Experiment gives unstrained SrZnO2 (Pnma) a volume of 13.90 Å³/atom (diffraction).
Task: estimate the MACE-MPA-0 (machine-learned potential) result for rhombohedral SrZnO2 (R-3m, no. 166) (-2% biaxial strain in the (10-10) plane).
Answer: volume 19 Å^3/atom

Task: estimate the HSE result for monoclinic V5Pd (C2/m, no. 12).
Answer: volume 13 Å^3/atom

Q: What does r²SCAN give for tetragonal Ce2Co2SiGeH2 (P4mm, no. 99)?
A: The volume is 14 Å^3/atom.

Q: What does SevenNet-l3i5 (machine-learned potential) give for μ-Ta7Co6 (-1% biaxial strain in the (0001) plane)?
A: The volume is 14 Å^3/atom.

Q: What does GGA-PBEsol give for Hf5ZrC2 (C2)?
A: The volume is 18 Å^3/atom.

Q: What does rev-vdW-DF2 give for tetragonal ordered Sn0.5Ge0.5O (P4/nmm, no. 129)?
A: The volume is 16 Å^3/atom.

Task: estimate the r²SCAN result for tetragonal ordered Si0.5Ge0.5 (P-4m2, no. 115) (+1.5% biaxial strain in the (100) plane).
Answer: volume 22 Å^3/atom

Q: What does CHGNet 0.3.0 (machine-learned potential) give for hexagonal Sr2PtCu (P63/mmc, no. 194)?
A: The volume is 32 Å^3/atom.

Q: What does r²SCAN give for rhombohedral Mo2TiZr2N5 (R3m, no. 160)?
A: The volume is 11 Å^3/atom.

Task: estimate the r²SCAN result for AgI3 (R-3m) (at 6 GPa).
Answer: volume 33 Å^3/atom

Task: estimate the SevenNet-l3i5 (machine-learned potential) result for tetragonal Sr4Zn8SnGeSi6 (I-42m, no. 121) (at 5 GPa).
Answer: volume 19 Å^3/atom

Q: What does r²SCAN+rVV10 give for tetragonal Sr2BaPBi (P4/mmm, no. 123)?
A: The volume is 40 Å^3/atom.

Task: estimate the r²SCAN result for tetragonal Sr2FePbO6 (I4/m, no. 87) (remark: not the ground state).
Answer: volume 13 Å^3/atom

Task: estimate the PET-MAD-S 1.6 (machine-learned potential) result for tetragonal RhAl2Cu2 (P4/m, no. 83) (remark: doubtful: it relaxed to a cell whose proportions differ from the given one's by over 8%).
Answer: volume 13 Å^3/atom

Q: What does GFN1-xTB (tight binding) give for monoclinic Ge3Si4C3 (Cm, no. 8)?
A: The volume is 16 Å^3/atom.

Q: What does r²SCAN give for orthorhombic NbTa5Mo6 (Immm, no. 71)?
A: The volume is 17 Å^3/atom.